| Compound | Space group | Case | Functional | Remark | Result | measured |
|---|---|---|---|---|---|---|
| rock-salt CdTe | Fm-3m, #225 | -4.5% biaxial strain in the (001) plane, other dimensions held | MACE-MPA-0 (machine-learned potential) | - | energy relative to the unstrained cell 46.20 meV/atom; mean in-plane stress, positive in tension -6.605 GPa | - |
| Tb3FeGaS7 | P6_3, #173 | - | GGA-PBE | - | lattice constant a 9.646 Å; lattice constant c 6.149 Å | a = 9.641, c = 6.102 Å (173 K, diffraction) |
| Li6S2ClI | P4/mmm, #123 | - | GGA-PBE | - | lowest optical phonon at the zone centre (negative if imaginary) -128.1 cm⁻¹ | - |
| YGaAlN3 | P3m1, #156 | - | PET-OMat-S (machine-learned potential) | without LO-TO splitting | highest zone-center phonon frequency 742 cm⁻¹ | - |
| Hg2ZnS2Se | P3m1, #156 | - | PET-OMAD-S (machine-learned potential) | without LO-TO splitting | highest zone-center phonon frequency 289 cm⁻¹ | - |
| GaYN2 | P3m1, #156 | - | SevenNet-0+D3(BJ) (machine-learned potential) | doubtful: it relaxed to a cell whose proportions differ from the given one's by over 8% | formation energy -0.9 eV per atom | - |
| CoAgSn2 | Pmn2_1, #31 | - | r²SCAN | doubtful: it includes the strain energy of another functional's geometry | formation energy 0.3 eV per atom | - |
| Mg6ZnSe7 | R-3m, #166 | - | WC | - | mean electron effective mass 0.31 electron masses | - |
| LiPdGa2 | P4/mmm, #123 | P4/mmm order with 33% unlike pairs | SevenNet-l3i5 (machine-learned potential) | - | volume 15 Å³ per atom | LiPdGa2 (Fm-3m): volume = 13.87 Å³/atom (diffraction) |
| PbSrPt2O6 | P-6m2, #187 | - | r²SCAN | doubtful | mean electron effective mass 0.75 electron masses | - |
| Hf3O | R-3c, #167 | - | SevenNet-0 (machine-learned potential) | - | volume 17 Å³ per atom | - |
| brannerite-type ZnV2O6 | C2/m | -3.6% uniaxial strain along [010] | LDA | - | volume 10 Å³ per atom | unstrained ZnV2O6 (C2): volume = 11.07 Å³/atom (diffraction) |
| ordered Ga0.75Al0.25As | Pmm2, #25 | +2% biaxial strain in the (100) plane, other dimensions held | PET-OMAD-S (machine-learned potential) | without LO-TO splitting | highest zone-center phonon frequency 338 cm⁻¹ | - |
| NaCl-type LaS | - | at 3 GPa | r2SCAN+D4 | - | density of states within about 0.2 eV of the Fermi level 0.524 states/eV per atom; mean Fermi velocity 7.545 10⁵ m/s | - |
| PtAgCu2 | Pmm2, #25 | - | EAM (force field) | - | volume 14 Å³ per atom | - |
| ZrN | P63/mmc | +1.5% biaxial strain in the (10-10) plane | PET-OMat-S (machine-learned potential) | - | volume 12 Å³ per atom | unstrained ZrN (Fm-3m): volume = 11.99 Å³/atom (diffraction) |